| Formula | Space group | Case | Theory | Remark | Result | measured |
|---|---|---|---|---|---|---|
| Fe1 Ni2 | #71 | - | r²SCAN | - | average volume per atom 10.9 Å³ per atom | - |
| Au15 Ca2 Sn2 | #166 | (101̄1) surface | r²SCAN | - | adsorption energy of COOH calculated with the r²SCAN functional -1.19 eV; adsorption energy of HCOO calculated with the r²SCAN functional -1.79 eV; adsorption energy of COOH relative to that of HCOO at the r²SCAN level 0.599 eV | - |
| Bi2 O1 Y2 | #12 | (401̄) surface | r2SCAN+rVV10 | - | surface formation energy 0.81 J/m^2 | - |
| Sc6CuAl3 | P21/m | - | r²SCAN | - | average volume per atom 20.0 Å³ per atom | - |
| Sr3Ta2O8 | C2/c | - | r²SCAN | - | average volume per atom 15.3 Å³ per atom | - |
| tau-manganese aluminum | #123 | - | r²SCAN | - | current spin polarization P (majority minus minority) 0.00 %; lowest plasma frequency ωp along any direction 3.30 eV; max. eigenvalue of the ωp tensor 5.44 eV; resistivity–MFP product 15.3 10⁻¹⁶ Ω m²; best-axis ρλ product 9.4 10⁻¹⁶ Ω m²; ρ × λ (worst-case axis) 22.3 10⁻¹⁶ Ω m² | - |
| Ni2 Pt1 Si4 | #166 | - | r²SCAN | - | modulus of rigidity (G) 74 GPa; elastic modulus (E) 195 GPa | - |
| La1 Mg3 Ru1 | #11 | (001) surface | the study of adsorption in BEEF-vdW (on RPBE's structures) | - | BEEF-vdW ensemble standard deviation of the OH adsorption energy 0.34 eV; Bayesian error estimate σ for the adsorption energy of chlorine (BEEF-vdW) 0.24 eV; Bayesian error estimate (BEEF-vdW) for the difference in chlorine and OH adsorption energies 0.13 eV | - |
| Ag1 Nb1 Pd6 | #123 | - | r²SCAN | - | net magnetization 0.00 μB/atom | - |
| niobium trisulfide-HP | - | - | r2SCAN+D4 | - | interlayer slip barrier per unit area 2.84 meV/Å^2; interlayer sliding barrier (at the harder gap if there are two) 2.84 meV/Å^2 | - |
| Ag16 Au1 Cu8 P7 Se32 | #1 | - | r²SCAN | - | average volume per atom 22.9 Å³ per atom | - |
| Ba1 Ga1 Mg2 Si1 | #107 | - | r²SCAN | - | average volume per atom 24.8 Å³ per atom | - |
| Hf1 Mo5 Ta4 | #123 | - | r²SCAN | - | enthalpy of formation -0.14 eV atom⁻¹ | - |
| Bi1 In4 Te2 | #141 | (001) surface | r2SCAN+rVV10 | - | surface formation energy 0.38 J/m^2 | - |
| lead fluorobromide (PbBrF) | #129 | - | r2SCAN+rVV10 | - | average volume per atom 21.9 Å³ per atom | volume = 22.10 Å³/atom (diffraction) |
| Cd1 Ga2 O6 Sn1 | #146 | (0001) surface | r²SCAN | may be polar | surface formation energy 1.37 J/m^2 | - |